W3TiC2Ge2 in P3m1 / GGA-PBEsol / volume 13.1 Å³ per atom
Cr₂Ga₂Se₅ in P3̄m1 / DFT-LDA / volume 20.8 Å³ per atom
trititanium aluminide in P6₃/mmc, (112̄0) in-plane biaxial strain of +0.5% / EAM (force field) / volume 17.3 Å³ per atom [experiment: unstrained Ti3Al (P63/mmc): volume 16.72 Å³/atom (300 K, diffraction)]
C₁₆H₈Br₈GaS₄Se₈ in C2/c, -1% axial strain in the [001] direction / r2SCAN+D3(BJ)-ATM / volume 18.9 Å³ per atom [experiment: unstrained C16H8Br8GaS4Se8 (C2/c): volume 19.03 Å³/atom (293 K, diffraction)]